First-principles data

Compound & Symmetry & System & Method & Remark & Computed band gap [eV] & observed \\
\hline
N1 Sc2 Sn1 & P6₃/mmc & - & vdW-DF3-opt2 & - & 0.00 & - \\
In2Ga5PSb6 & R3m & +1.2% uniaxial strain along [0001] & HSE & - & 0.00 & - \\
Cl6 In2 Rb1 Y1 & R3 & - & r²SCAN & doubtful: it relaxed to a cell whose proportions differ from the given one's by over 8% & 3.99 & - \\
Co1 Fe10 Pd1 & C2/m & -2% uniaxial deformation along [010] & HSE & - & 0.00 & - \\
C1 Mo2 N3 Zr2 & Imm2 & -0.5% uniaxial deformation along [010] & PBEsol+DMFT & - & 0.00 & - \\
Fe1 Sb1 Te1 & P2₁/c & +0.75% uniaxial deformation along [100] & HSE & - & 0.78 & - \\
Mo1 O9 Sr3 Y2 & P3̄m1 & - & evGW0@r2SCAN & - & 3.82 & - \\
ordered Sr₂AsCl₀.₅Br₀.₅ & P1̄ & P2/m ordering & HSE & - & 2.07 & - \\
La1 Rb2 Te4 Y1 & P2/m & - & GGA-PBEsol & - & 1.32 & - \\
orthorhombic antiperovskite Ca₃SiO & Pnma & at p = 3 GPa & GW (G0W0 from HSE06) & - & 0.85 & Ca3SiO (Pnma) at ambient pressure: band gap 0.87 eV (powder, diffuse reflectance) \\
Ag1 Al1 Cd2 Se4 & Pmm2 & - & DFT-LDA & - & 0.00 & - \\
S6 Sn1 Ti1 Zr1 & R3 & - & HSE & - & 1.09 & - \\